DFT results

Calculations on orthorhombic N$_{6}$Nb$_{5}$Zr in Cmmm with DFT-PBE yield a V/N of 11 Å³/atom.
With DFT-r2SCAN, we obtain for tetragonal BLiO$_{4}$Si in I$\bar{4}$ a ρ$_{calc}$ of 2.771 g/cm³, a mean nearest-neighbour distance of 1.570 Å, a length of lattice vector a of 4.391 Å, a unit-cell parameter c of 6.829 Å and a ⟨d⟩ from the Si site to its 4 NNs of 1.630 Å. When BLiO4Si (I-4) is measured, a = 4.399, c = 6.837 Å.
With DFT-HSE06, we obtain for a sheet of SnGeBi4S8 a theoretical minimum direct energy gap of 1.338 eV.
Calculations on orthorhombic GeO$_{6}$Zr$_{2}$ in C222 with rigid-ion Morse (force field) (remark: without LO-TO splitting) yield a highest-frequency Γ mode without LO–TO splitting of 1044 cm-1.
Calculations on orthorhombic PdPtSiSn in Pmc2$_{1}$ (-0.5% biaxial strain in the (010) plane) with PET-OMat-S (machine-learned potential) yield a strain energy of 0.460 meV per atom and an average in-plane stress (tensile positive) of -0.797 GPa.
Calculations on hexagonal Mo$_{2}$Se$_{8}$SnW in P$\bar{6}$m2 with PBE+D3(BJ) yield an electronic DOS in a window of about ±0.4 eV centered on the Fermi energy of 0.198 states/eV per atom.
With MACE-MPA-0 (machine-learned potential), we obtain for trigonal CMoNNb in P3m1 a Hill shear modulus of 127.7 GPa, a Young's modulus (Voigt–Reuss–Hill average) of 339.4 GPa, an elastic tensor component C$_{11}$ of 486.8 GPa, an elastic tensor component C$_{12}$ of 229.5 GPa, an elastic tensor component C$_{13}$ of 242.7 GPa and an elastic tensor component C$_{33}$ of 582.6 GPa.
Calculations on tetragonal BrClLi$_{6}$O$_{2}$ in P4/mmm (+2% biaxial strain in the (001) plane) with MACE-MPA-0 (machine-learned potential) yield a lowest zone-center optical phonon frequency (negative if imaginary) of 85.86 cm-1.
Calculations on rhombohedral MoSTe in R3m with SevenNet-0+D3(BJ) (machine-learned potential) yield a lowest zone-center optical phonon frequency (negative if imaginary) of 109.0 cm-1.
Calculations on orthorhombic AlIn$_{4}$P$_{5}$ in Imm2 with DFT-PBEsol yield a theoretical minimum direct energy gap of 0.757 eV. When Al0.2In0.8P (P63mc) is measured, the band gap is 1.8 eV (nanostructure, 300 K, broad cathodoluminescence peak assigned to the shell).
With DFT-PBEsol, we obtain for orthorhombic H$_{2}$OPbSn in Pmmn a V/N of 16 Å³/atom.
Calculations on hexagonal Co$_{2}$Cs$_{3}$F$_{9}$Mg in P6$_{3}$/mmc with PBE+U yield a length of lattice vector a of 6.151 Å and a unit-cell parameter c of 14.85 Å.
With DFT-PBE, we obtain for cubic CGe$_{3}$Si$_{4}$ in P$\bar{4}$3m a total DOS at the Fermi energy of 0.038 states/eV per atom.
Calculations on cubic potassium antimonide (at 4 GPa) with PBE+D3 yield an electron band mass of 0.18 m0.
Calculations on an atomically thin sheet of SSeZr with optB88-vdW yield an electron affinity χ of 5.4 eV.
With rigid-ion Morse (force field), we obtain for rhombohedral iron sesquioxide in R$\bar{3}$c (+1.5% uniaxial strain along [1-100]) a strain energy of 1.845 meV per atom and a uniaxial stress (tension positive) of 4.165 GPa.
Calculations on orthorhombic GaInSeTe in Pbcm with DFT-PBEsol yield an energy relative to the Ima2 ordering of 0.241 meV per atom.
With DFT-PBEsol, we obtain for orthorhombic Ge$_{2}$HfO$_{8}$Si in Pmmm (+1% uniaxial strain along [001]) a theoretical minimum direct energy gap of 1.514 eV.
Calculations on Al3B3N5As in P3m1 (on the lattice of Ga3B3N5As) with rSCAN (remark: doubtful) yield an electronic DOS in a window of about ±0.4 eV centered on the Fermi energy of 0.071 states/eV per atom.
Calculations on monoclinic Si$_{4}$Ti$_{3}$W in Pm with PET-OMAD-S (machine-learned potential) yield a formation energy per atom of -0.7 eV/atom.
Calculations on monoclinic CuO$_{4}$Zn$_{3}$ in C2/m (-1.5% biaxial strain in the (001) plane, other dimensions held) with DFT-HSE06 yield a net spin moment of 0.1 μB/atom.
With DFT-r2SCAN, we obtain for ScAlO3 in R3m a V/N of 10 Å³/atom. When ScAlO3 (Pnma) is measured, the volume is 9.30 Å³/atom (293 K, diffraction).
Calculations on monoclinic CdO$_{6}$Si$_{2}$Zn in C2/c with DFT-PBEsol yield a ρ$_{calc}$ of 4.839 g/cm³, a mean nearest-neighbour distance of 1.730 Å, a length of lattice vector a of 9.913 Å, a cell parameter along the b axis of 9.033 Å, a unit-cell parameter c of 5.349 Å and an interaxial angle β in the conventional cell of 109.0 deg.
Calculations on monoclinic GeN$_{8}$Si$_{5}$ in Pm (+3% uniaxial strain along [010], other dimensions held) with GFN1-xTB (tight binding) yield a m$_{h}$* (harmonic average over directions) of 1.800 m0, a strain energy of 11.11 meV per atom and a uniaxial stress (tension positive) of 10.03 GPa.